Compound	Symmetry	System	Functional	Remark	Result	lab value
CoBi₂O₆	P-31m	-	PBEsol	doubtful: two programs disagree under PBEsol	average DOS within approximately ±0.2 eV of the Fermi level 0.548 states/eV per atom; spin polarization near the Fermi level -44.66 %	-
Ag₃AuAl₄	P4/mmm	-	PET-OMat-S (machine-learned potential)	-	elastic stiffness constant C11 75.28 GPa; elastic stiffness constant C12 85.81 GPa; elastic stiffness constant C13 70.97 GPa; elastic stiffness constant C33 204.2 GPa; elastic stiffness constant C44 32.57 GPa	-
ZrTi₃S₈	R-3m	-	rVV10	-	formation energy -1.48 eV/atom	-
Sn₂Pb₃SeTe₄	R3m	-	r2SCAN+rVV10	doubtful	direction-averaged hole mass mh (harmonic mean) 0.077 mₑ	-
Pb4SSe2Te	P4/mmm	+0.5% biaxial strain in the (001) plane	PBEsol	-	lowest zone-center optical phonon frequency (negative if imaginary) -52.30 cm-1	-
MgTa₂Ti	P4/mmm	-	PBEsol	-	formation energy 0.20 eV/atom	-
NaLuRuH₆	F-43m	-	r2SCAN	-	V/N 9.1 A^3/atom	-
LaIr₅Al₂	I4/mmm	at the lattice parameters of LaPt₅Al₂	r2SCAN	-	average distance from each atom to its closest neighbor 2.683 Å; average Ir-site bond length (first coordination sphere) 2.923 Å	-
ScNbV₂P₂	I4mm	-	r2SCAN	without LO-TO splitting	highest Γ-point phonon frequency 391 cm-1	-
cadmium metasilicate	Ibam	-	r2SCAN	-	lowest zone-center optical phonon frequency (negative if imaginary) -54.20 cm-1; mean clamped-ion dielectric constant 3.065; n∞ (orientational average) 1.751	CdSiO3 (orthorhombic): refractive index 1.739 (at 589 nm, single value)
Ca2Rh	I4/mcm	-	HSE06	doubtful: it includes the strain energy of another functional's geometry	formation energy -0.37 eV/atom	-
MgY₃C	Pm-3m	-	AM05	-	formation energy -0.22 eV/atom	-
wurtzite ZnSe	P63mc	-	Stillinger-Weber (force field)	-	V/N 22.8 A^3/atom	volume 22.39 Å³/atom (diffraction)
YIrGa₅	P4/mmm	-	r2SCAN	-	ρ(300 K) 19.4 μΩ cm	-
InBrI₂	Cm	-	HSE06+D3	-	lowest zone-center optical phonon frequency (negative if imaginary) 24.81 cm-1	-
K₂OsO₂Cl₄	I4/mmm	-	r2SCAN	-	V/N 23.7 A^3/atom	volume 23.76 Å³/atom (diffraction)
Hf₂Ni₂AlSb	I-42d	-	HISS	-	average electron effective mass 0.38 mₑ	-
Mg₄RhCu	I422	under +4.5% shear between [110] and [001]	PET-OMat-S (machine-learned potential)	-	lowest zone-center optical phonon frequency (negative if imaginary) 108.0 cm-1	-
SiSSe	C2/m	-4.5% (001) biaxial strain	HSE06+D3	doubtful: two programs disagree under rVV10	lattice parameter c 5.739 Å	-
NbW₃	Immm	-	SevenNet-0 (machine-learned potential)	-	Hill shear modulus 51.51 GPa; Hill Young's modulus EH 146.1 GPa; Poisson's ratio (Voigt–Reuss–Hill average) 0.418; aggregate compressional wave velocity VP 4.761 km s⁻¹; polycrystalline transverse sound velocity 1.789 km s⁻¹; Debye temperature derived from elastic moduli 236.8 K	-
MgZnAl	Imma	-	AM05	-	calculated E_gap 0.00 eV	-
RuNi₃Si₈	Pm-3m	+2.4% (001) biaxial strain	r2SCAN	doubtful	ΔE vs. the undeformed cell 7.135 meV per atom	-
Mo₈FeW	P-1	-	r2SCAN	not the ground state	density ρ 10.88 g/cc; average distance from each atom to its closest neighbor 2.684 Å; lattice parameter along the a axis 5.187 Å; cell length b 5.187 Å; lattice parameter c 6.279 Å; average Fe-site bond length (8 nearest neighbors) 2.718 Å	-
CuInSO	C2/m	-	r2SCAN+D3(BJ)	-	average electron effective mass 0.30 mₑ	-